| Compound | Symmetry | Case | Method | Remark | Result | observed |
|---|---|---|---|---|---|---|
| orthorhombic Ti3MoSi2 | Cmmm | - | SevenNet-l3i5 (machine-learned potential) | - | ΔEf -0.59 eV per atom | - |
| orthorhombic ordered TaAl1.5In0.5 | Fmmm | - | PBEsol | - | ΔEf 0.14 eV per atom | - |
| triclinic CuSeO3 | P-1 | at 6 GPa | r2SCAN+D3(BJ) | not the ground state | atomic volume 11.7 A^3/atom | CuSeO3 (P21/c) at ambient pressure: volume 13.36 Å³/atom (diffraction) |
| tetragonal Rb2Mg2H4ClF | I4/mmm | - | vdW-DF2 | doubtful: the cell and its end members may not have kept one structure | RbMgH2F–RbMgH2Cl mixing energy (P4/mmm endmembers as reference) 26.73 meV atom⁻¹ | - |
| trigonal ordered ZnSe0.125Te0.875 | P3m1 | -2% (10-10) biaxial strain | PET-OMAD-S (machine-learned potential) | - | strain energy 6.308 meV atom⁻¹; half-trace of the in-plane stress tensor (compression negative) -1.888 GPa | - |
| orthorhombic ordered Al0.5In0.5N | Pmn21 | - | HSE06 | - | calculated minimum direct band gap 2.207 eV | Al0.5In0.5N (alloy, wurtzite, P63mc): optical gap 2.56 eV (film, sputtered on sapphire, degenerate n-type 10^20-10^21 cm-3, Burstein-Moss shifted) |
| InGa3PBi3 | P3m1 | - | PBEsol | - | calculated energy band gap 0.00 eV | - |
| wurtz-stannite Cu2CdSiSe4 | - | ε_[010] = +2%, uniaxial | r²SCAN | without LO-TO splitting | highest-frequency Γ mode without LO–TO splitting 408 cm^-1 | - |
| K6Cu2IBr3 | C2 | - | r²SCAN | - | electron band mass 0.91 m0 | - |
| tetragonal ordered Cd0.25Hg0.25Zn0.5Te | P-42m | - | SOGGA | - | ΔEf -0.28 eV per atom | - |
| trigonal Nb5TiCN5 | P3m1 | - | WC | - | electronic DOS in a window of about ±0.4 eV centered on the Fermi energy 0.430 states/eV per atom | - |
| trigonal ZnSe | P3m1 | - | r²SCAN | - | calculated density 5.270 g/cm³; average nearest-neighbour interatomic distance 2.453 Å; length of lattice vector a 4.003 Å; unit-cell edge length c 26.23 Å; average Se-site bond length (4 nearest neighbors) 2.454 Å | ZnSe (F-43m): density 5.26 g/cm³ (theoretical density) |
| cubic Ca4Ga6O13 | I-43m | - | HSE12s | - | atomic volume 15.7 A^3/atom | - |
| MgNbGa2 | P4/mmm | - | PET-OMAD-S (machine-learned potential) | - | elastic stiffness coefficient c44 75.22 GPa; ν_VRH 0.254; polycrystalline longitudinal sound velocity 5.164 km s⁻¹; shear sound speed (polycrystalline) 2.967 km s⁻¹; elastic Debye temperature θD 388.2 K | - |
| monoclinic BaBi2S2O4 | C2 | - | HSE06 | - | mean bond length at the O site for 2-fold coordination 2.123 Å; mean bond length at the S site for 2-fold coordination 2.552 Å | - |
| trigonal NaSrInF6 | P312 | at 5 GPa | HSE06 | - | calculated energy band gap 7.97 eV | - |